DFT results

crystal & symmetry & system & method & formation energy [eV atom⁻¹] & observed \\
\hline
tetragonal LaRhGe & P4/nmm & no spin & r²SCAN & -0.93 & - \\
IrPd7Bi2Sb6 & P-3m1 & - & r²SCAN & -0.35 & - \\
Gd3NTe3 & Pnma & - & r²SCAN & -1.70 & - \\
Sn12Ge11TeO48 & P2/m & - & B3LYP & -1.55 & - \\
RbLi₂Au₄ & P4/mmm & - & r²SCAN & -0.40 & - \\
Zn₂AsBr & Pbam & - & r2SCAN+rVV10 & -0.50 & - \\
GeSi15C16 & P3m1 & - & HSE06+D3 & -0.30 & - \\
CsCl-type PdIn & - & - & DFT-LDA & -0.54 & formation enthalpy -122.8 kJ/mol (powder, 320 K, liquid-tin solution calorimetry) \\
trigonal LaInTeO$_{6}$ & P$\bar{3}$1c & - & r²SCAN & -2.15 & - \\
rhombohedral ordered Ta$_{0.5}$Nb$_{0.5}$C & R$\bar{3}$m & - & r²SCAN & -0.67 & - \\
orthorhombic CaAlSnN$_{3}$ & Pmc2$_{1}$ & - & HSE & -0.75 & - \\
hexagonal MnAu$_{3}$Sn$_{4}$ & P6$_{3}$mc & - & r²SCAN & -0.14 & - \\
tetragonal SrNi$_{2}$P$_{4}$ & I4/mmm & - & r²SCAN & -0.73 & - \\
perovskite CsCaH$_{3}$ & Pm$\bar{3}$m & - & r2SCAN+rVV10 & -0.54 & - \\
α-SrSiO$_{3}$ & C2/c & - & r2SCAN+rVV10 & -3.31 & formation enthalpy -390.4 kcal/mol (298 K) \\
rhombohedral ThHfN$_{2}$ & R$\bar{3}$m & - & r²SCAN & -1.80 & - \\
monoclinic K$_{3}$GaV$_{2}$O$_{8}$ & C2 & - & r²SCAN & -2.40 & - \\
monoclinic HfV$_{2}$O$_{7}$ & C2/c & - & r²SCAN & -2.88 & - \\
trigonal Ni$_{9}$ZnGa$_{8}$ & P$\bar{3}$1m & - & r²SCAN & -0.36 & - \\
tetragonal B$_{4}$AsP$_{3}$ & I$\bar{4}$2m & - & r²SCAN & -0.38 & - \\
Sc2Os & I4/mmm & - & r²SCAN & -0.44 & - \\
L12 TiPt$_{3}$ & - & - & r²SCAN & -0.92 & - \\
cubic Mg$_{2}$Sn$_{3}$O$_{8}$ & P4$_{3}$32 & - & HSE & -1.99 & - \\
monoclinic ZnBe$_{2}$Se$_{3}$ & Cc & - & r²SCAN & -0.90 & - \\
La2Th3CN4 & R-3m & - & r²SCAN & -1.45 & - \\
Cu6BN & P-3m1 & - & r²SCAN & -0.28 & - \\
rhombohedral ScV$_{2}$O$_{4}$ & R3m & - & r²SCAN & -2.93 & - \\
triclinic GdCuHg$_{7}$Cd$_{3}$Te$_{4}$Se$_{8}$ & P1 & - & r2SCAN+rVV10 & -0.44 & - \\
orthorhombic La$_{4}$SnBiON & Pmn2$_{1}$ & - & r²SCAN & -1.71 & - \\
cubic Mg$_{3}$Ti$_{13}$C$_{8}$ & Pm$\bar{3}$m & - & r²SCAN & -0.63 & - \\
orthorhombic BaCe$_{4}$O$_{6}$ & Cmcm & - & GGA-PBEsol & -3.02 & - \\
tetragonal NdNiGe & I4$_{1}$md & - & GGA-PBEsol & -0.74 & - \\